{"formula": "zinc-blende BP", "sg": "F-43m", "case": "on the r2SCAN structure", "xc": "G₀W₀@r2SCAN", "calculated band gap [eV]": 2.2, "expt.": "band gap 2.1 eV (indirect)"}
{"formula": "triclinic cupric tungstate", "case": "structure from r2SCAN relaxation", "xc": "GLLB-SC", "calculated band gap [eV]": 1.9, "expt.": "band gap 2.3 eV (triclinic, wolframite-related, 300 K, optical absorption)"}
{"formula": "monoclinic potassium lead chloride", "sg": "P21/c, #14", "xc": "PBE+D3", "remark": "it relaxed far from the starting structure", "calculated band gap [eV]": 3.6, "expt.": "band gap 4.79 eV (monoclinic)"}
{"formula": "spinel zinc gallium oxide", "sg": "Fd-3m, #227", "case": "structure from r2SCAN relaxation", "xc": "G₀W₀@r2SCAN, plus r2SCAN's shift by spin-orbit coupling", "calculated band gap [eV]": 5.0}
{"formula": "orthorhombic Cs2AgVS4", "sg": "Fddd, #70", "xc": "BLYP", "calculated band gap [eV]": 1.3}
{"formula": "tetragonal Ca2ZnSi2O7", "sg": "P-421m, #113", "xc": "r2SCANh", "calculated band gap [eV]": 5.7}
{"formula": "chalcopyrite silver indium ditelluride", "xc": "HSE06", "calculated band gap [eV]": 1.0, "expt.": "band gap 0.99 eV (300 K, indirect, absorption)"}
{"formula": "3C-aluminium nitride", "xc": "PBE0", "calculated band gap [eV]": 5.3, "expt.": "band gap 5.34 eV (zinc blende, indirect)"}
{"formula": "monoclinic Ga4SnSe7", "sg": "Pc, #7", "xc": "B3LYP", "calculated band gap [eV]": 2.6, "expt.": "band gap 2.55 eV (monoclinic, single crystal)"}
{"formula": "NiPS3", "sg": "C2/m", "xc": "r2SCAN0", "calculated band gap [eV]": 4.4, "expt.": "band gap 1.6 eV (monoclinic, approximate)"}
{"formula": "monoclinic niobium(V) fluoride", "sg": "C2/m, #12", "xc": "HSE06+D3", "calculated band gap [eV]": 7.2}
{"formula": "tetragonal strontium iron arsenide", "sg": "I4/mmm, #139", "xc": "B3LYP", "calculated band gap [eV]": 0.9}
{"formula": "orthorhombic BaLa2In2Se7", "sg": "Pbam, #55", "case": "geometry optimized at the r²SCAN+rVV10 level", "xc": "G₀W₀@PBE", "calculated band gap [eV]": 1.6}
{"formula": "chalcopyrite silver aluminium diselenide", "sg": "I-42d, #122", "case": "structure from r2SCAN relaxation", "xc": "DD-RSH-CAM with spin-orbit coupling", "calculated band gap [eV]": 2.9, "expt.": "band gap 2.55 eV (chalcopyrite)"}
{"formula": "gamma-Si3N4", "sg": "Fd-3m", "case": "on the r2SCAN structure", "xc": "HISS", "calculated band gap [eV]": 5.5, "expt.": "band gap 4.8 eV (c (cubic))"}
{"formula": "monoclinic MoO2", "sg": "P21/c", "xc": "MS2", "calculated band gap [eV]": 0.0}
{"formula": "monoclinic Na2In2SiS6", "sg": "Cc, #9", "xc": "MS2", "calculated band gap [eV]": 2.8, "expt.": "band gap 3.27 eV (monoclinic)"}
{"formula": "β-dimagnesium silicide", "xc": "r²SCAN", "calculated band gap [eV]": 0.5, "expt.": "band gap 0.77 eV (antifluorite, 0 K, indirect)"}
{"formula": "CsCdInTe3", "sg": "C2/c", "xc": "r2SCAN0", "calculated band gap [eV]": 3.0, "expt.": "band gap 1.78 eV (monoclinic)"}
{"formula": "hexagonal Cs2W3O9(TeO3)", "sg": "P63, #173", "xc": "LAK", "calculated band gap [eV]": 3.4}
{"formula": "perovskite potassium trifluoromagnesate", "sg": "Pm-3m, #221", "xc": "HSEsol", "calculated band gap [eV]": 9.6}
{"formula": "skutterudite rhodium triarsenide", "xc": "r2SCAN+rVV10", "calculated band gap [eV]": 0.0}
{"formula": "cubic praseodymium hexaboride", "sg": "Pm-3m, #221", "xc": "LDA", "remark": "4f levels left out", "calculated band gap [eV]": 0.0}
{"formula": "TeI4", "sg": "I41/amd", "case": "on the r2SCAN+rVV10 structure", "xc": "HSE06 with spin-orbit coupling", "calculated band gap [eV]": 1.9}
{"formula": "monoclinic CsLaP4O12", "sg": "P21, #4", "xc": "r2SCAN+rVV10", "calculated band gap [eV]": 6.0}
{"formula": "tetragonal tungsten tetrachloride oxide", "sg": "I4, #79", "xc": "r2SCANh", "calculated band gap [eV]": 2.8}
{"formula": "tetragonal sodium tetrathiophosphate", "xc": "optB86b-vdW", "calculated band gap [eV]": 2.1, "expt.": "band gap 4.05 eV (powder, UV-vis diffuse reflectance)"}
{"formula": "green phase BaHo2CuO5", "xc": "r2SCAN+rVV10", "remark": "4f levels left out", "calculated band gap [eV]": 1.6}
{"formula": "In4(P2S6)3", "sg": "P21/c", "case": "on the r2SCAN+rVV10 structure", "xc": "DD-r2SCANH with spin-orbit coupling", "calculated band gap [eV]": 3.0}
{"formula": "monoclinic Tl2Hg3S4", "sg": "C2/c, #15", "xc": "B3LYP", "remark": "it relaxed far from the starting structure", "calculated band gap [eV]": 2.9, "expt.": "optical gap 2.05 eV (at an unstated temperature)"}
{"formula": "alpha-elemental tin", "sg": "Fd-3m, #227", "xc": "HSE06+D3", "calculated band gap [eV]": 0.0, "expt.": "band gap 0 eV (at an unstated temperature)"}
{"formula": "orthorhombic vanadium oxymonochloride", "sg": "Pmmn, #59", "xc": "HSEsol", "calculated band gap [eV]": 2.8, "expt.": "band gap 2.0 eV"}